{"compound": "δ-zinc chloride", "experiment": "density = 2.98 g/cm³ (δ, calculated from lattice parameters); ZnCl2 (phase not stated): cohesive energy = 789.14 kJ/mol (standard enthalpy of atomisation at 298 K)", "method": "r2SCAN+rVV10", "crystal density [g/cm3]": 3.12, "formation energy with respect to competing phases [meV per atom]": -736, "cohesive energy [eV atom⁻¹]": 2.86}
{"compound": "Mg3Cd", "space_group": "I4/mmm", "method": "r2SCAN meta-GGA", "crystal density [g/cm3]": 3.55, "formation energy with respect to competing phases [meV per atom]": 30, "cohesive energy [eV atom⁻¹]": 1.60, "total density of states (TDOS) at EF [per eV per atom]": 0.36}
{"compound": "ThRu2SiC", "space_group": "Cmcm", "method": "r2SCAN meta-GGA", "E_form [eV atom⁻¹]": -0.7}
{"compound": "Hg2SiF6", "space_group": "R3m", "method": "r2SCAN meta-GGA", "E_form [eV atom⁻¹]": -2.5}
{"compound": "Li2InB2", "space_group": "R-3m", "method": "r2SCAN+rVV10", "magnetization M [μ_B/atom]": 0.0}
{"compound": "niobium oxide dibromide", "space_group": "C2", "method": "rev-vdW-DF2", "magnetization M [μ_B/atom]": 0.0}
{"compound": "YPd2Be3", "space_group": "Amm2", "method": "r2SCAN meta-GGA", "magnetization M [μ_B/atom]": 0.0}
{"compound": "Tl4HgI2Br4", "space_group": "P4/mnc", "method": "an optimally tuned hybrid with spin-orbit coupling", "theoretical band gap [eV]": 3.0}
{"compound": "cubic perovskite barium cerate", "experiment": "BaCeO3 (Pnma): optical gap = 3.1 eV (powder, onset of absorption edge, air-annealed, optical transmission)", "method": "r2SCAN+rVV10", "theoretical band gap [eV]": 2.6}
{"compound": "K2CeBr6", "space_group": "P-31m", "method": "the Bethe-Salpeter equation (on r2SCAN's bands)", "BSE binding energy of the lowest singlet exciton [eV]": 1.949, "splitting between the lowest singlet and the lowest bright exciton [meV]": 406, "total oscillator strength f_tot of the first bright exciton [per nm³]": 0.12, "first bright exciton's oscillator strength in its most strongly absorbed polarisation [per nm³]": 0.4, "singlet–triplet exchange splitting of the lowest exciton [meV]": 2.4}
{"compound": "LiPdH", "space_group": "P4/mmm", "method": "r2SCAN meta-GGA", "volume per atom [A^3/atom]": 10}
{"compound": "PtPbBi", "space_group": "F-43m", "method": "r2SCAN+rVV10", "E_form [eV atom⁻¹]": -0.2}
{"compound": "BeGeF6", "space_group": "R-3", "method": "r2SCAN+U", "magnetization M [μ_B/atom]": 0.0}
{"compound": "silver aluminum selenide", "space_group": "P-4m2", "experiment": "AgAlSe2 (I-42d): band gap = 2.55 eV", "method": "HSE06 hybrid DFT", "theoretical minimum vertical gap between the valence and conduction bands [eV]": 1.85}
{"compound": "Rb6HgTe4", "space_group": "P63mc", "method": "r2SCAN+rVV10", "magnetization M [μ_B/atom]": 0.0}
{"compound": "NaLi2PdH3", "space_group": "P4/mmm", "method": "GGA-PBEsol", "volume per atom [A^3/atom]": 11}